{"formula": "Sr2ZrSnO6", "sg": "P4/mbm", "xc": "DFT (PBEsol)", "calculated energy band gap [eV]": 3.0}
{"formula": "Ag6TiCr2F18", "sg": "P-3m1", "xc": "DFT (r2SCAN)", "largest local spin magnetic moment μ_spin [μB]": 2.720}
{"formula": "Au1 In1 Sn3", "sg": "#9", "xc": "PET-OMat-S (machine-learned potential)", "formation energy [eV/atom]": -0.1}
{"formula": "wurtzite InN", "case": "under uniaxial strain of -1% in the [0001] direction", "xc": "DFT (PBEsol)", "average volume per atom [Å³ per atom]": 15, "expt.": "unstrained InN (P63mc): volume = 15.39 Å³/atom (diffraction)"}